Calculated properties

Q: What does HSE06 give for CdZnTe2 (space group P-4m2)?
A: The theoretical smallest direct gap is 1.550 eV.

Task: estimate the PBEsol result for Mn₈Zr₃Si (space group P3m1, No. 156) (+1.2% [0001] uniaxial strain).
Answer: mean transverse strain -0.401 %

Task: estimate the PBE result for Pd₃Rb₂Te₄ (space group Fddd, No. 70) (+3% [100] uniaxial strain).
Answer: hole mass (harmonic mean over directions) 0.762 m_e, energy relative to the unstrained cell 1.739 meV/atom and uniaxial stress, positive in tension 0.580 GPa

Q: What does PBEsol give for InCuO₂ (space group P3m1, No. 156)?
A: The density is 6.411 g/cm³, the mean distance to the nearest neighbour is 2.060 Å, the lattice constant a is 3.430 Å, the lattice constant c is 5.349 Å and the mean distance from the In site to its 4 nearest neighbours is 2.122 Å.

Q: What does PET-OMat-S (machine-learned potential) give for Al₄Ni₂NbTa (space group Cm, No. 8) (ε_biax = +0.75% in the (001) plane)?
A: The volume is 14.8 Å³/atom.

Task: estimate the PBE+D3(BJ) result for WSeTe (space group P6₃mc, No. 186) (remark: without LO-TO splitting).
Answer: top optical phonon 280 cm-1

Task: estimate the MACE-MPA-0 (machine-learned potential) result for AlBAs2 (space group I212121) (-1% uniaxial strain along [001]).
Answer: volume 18.4 Å³/atom

Measurements on PbHfS3 (Pnma) find a = 8.988, b = 3.739, c = 13.924 Å (diffraction, on the paper's own axes) and a density of 6.84 g/cm³ (orthorhombic, X-ray density).
Q: What does PBE give for PbHfS3 (space group Pnma)?
A: The lattice constant a is 9.283 Å, the lattice constant b is 3.778 Å, the lattice constant c is 14.17 Å, the density is 6.442 g/cm³ and the mean distance to the nearest neighbour is 2.574 Å.

Task: estimate the MACE-MPA-0 (machine-learned potential) result for Hf₅Te₄ (space group I4/m, No. 87).
Answer: energy of formation -0.68 eV/atom

Q: What does PBEsol give for Fe₃Ru₃La₂Si₄ (space group P2/m, No. 10) (-1% [010] uniaxial strain)?
A: The volume is 15.3 Å³/atom.

Task: estimate the rev-vdW-DF2 result for MoSeTe (space group P6̄m2, No. 187) (ε_biax = +1.2% in the (0001) plane).
Answer: theoretical band gap 0.44 eV

Task: estimate the SevenNet-l3i5 (machine-learned potential) result for ZrAg₂BaTe₄ (space group Cmm2, No. 35) (remark: without LO-TO splitting).
Answer: top optical phonon 231 cm-1

Q: What does MACE-MPA-0 (machine-learned potential) give for Pb₂SnCdLi₂ (space group R3m, No. 160)?
A: The shear modulus (Hill average) is 7.04 GPa, the Young's modulus (Hill average) is 19.51 GPa, the elastic constant C11 is 38.91 GPa, the elastic constant C12 is 22.41 GPa, the elastic constant C13 is 22.08 GPa and the elastic constant C33 is 48.27 GPa.

Q: What does HSE06@PBE give for SrZrO3 (space group Imma)?
A: The theoretical band gap is 5.54 eV.

Task: estimate the optB88-vdW result for TaWCN (space group Pmm2) (-2% biaxial strain in the (001) plane).
Answer: density of states within about 0.2 eV of the Fermi level 0.093 states/eV per atom

Q: What does PBE0@PBE give for AgRbO (space group I4/mmm, No. 139) (under biaxial strain of -1.5% in the (100) plane, other dimensions fixed)?
A: The theoretical smallest direct gap is 3.721 eV.